When Ba3As2Bi [P-62m] is calculated with r2SCAN, the V/N is 39.6 Å³/atom. As measured, unstrained KSrCO3F (P-6m2) has a volume of 16.07 Å³/atom (293 K, diffraction). When KSrCO3F [P-6m2] (-1% biaxial strain in the (0001) plane) is calculated with PET-OMAD-S (machine-learned potential), the V/N is 15.6 Å³/atom. When Cu2NiSnO4 [P2/m] (spins parallel) is calculated with AM05+U, the V/N is 12.0 Å³/atom. When Hf4GaS8 [F-43m] is calculated with PET-OMat-S (machine-learned potential), the V/N is 22.0 Å³/atom. When AuIn2SnBi [P3m1] (-1.5% biaxial strain in the (0001) plane) is calculated with PET-OMat-S (machine-learned potential), the V/N is 28.1 Å³/atom. When TiNi5Cu2 [I4/mmm] is calculated with PBEsol, the V/N is 11.0 Å³/atom. We ran PBEsol on TiNb3W3Al [R3] and found that its V/N is 16.3 Å³/atom. Experimentally, VPt (P4/mmm) has a volume of 14.08 Å³/atom (diffraction). When VPt [Pm-3m] is calculated with MACE-MPA-0 (machine-learned potential), the V/N is 15.1 Å³/atom. We ran LDA on C4F6 [R-3m] and found that its V/N is 12.1 Å³/atom. When ordered Mg0.25Hg0.75S [R3m] (+1.5% biaxial strain in the (11-20) plane) is calculated with LDA, the V/N is 24.4 Å³/atom. We ran r2SCAN on Mg3HgTeSe3 [Ima2] and found that its V/N is 28.7 Å³/atom. When InBi2 [P6/mmm] (+1.6% uniaxial strain along [1-100]) is calculated with PBEsol, the V/N is 29.9 Å³/atom. Measurements on Bi2Se2Te (R-3m) find a volume of 29.43 Å³/atom (diffraction). When Bi2Se2Te [R3m] is calculated with rVV10, the V/N is 31.9 Å³/atom. Measurements on unstrained U3Sb4 (I-43d) find a volume of 27.02 Å³/atom (diffraction). When Th3P4-type U3Sb4 (+0.8% biaxial strain in the (111) plane) is calculated with PBEsol, the V/N is 25.9 Å³/atom. We ran HSE06+D3 on BiSeBr [P63mc] and found that its V/N is 32.3 Å³/atom. We ran Stillinger-Weber (force field) on ordered Cd0.8Hg0.2Se0.4Te0.6 [R3m] (+2.4% uniaxial strain along [11-20]) and found that its V/N is 31.7 Å³/atom.